Computed values

crystal, symmetry, functional, volume [Å³/atom], measured
PbCd4Te4Se, "Imm2, #44", DFT-r2SCAN, 36.2, -
PbHfSe3, "P-1, #2", r2SCAN50, 29.0, -
TaPt, "P4/mmm, #123", DFT-r2SCAN, 16.1, -
TlAsSe2, "R3m, #160", MACE-MPA-0 (machine-learned potential), 26.8, "TlAsSe2 (P21/c): volume = 27.29 Å³/atom (293 K, diffraction)"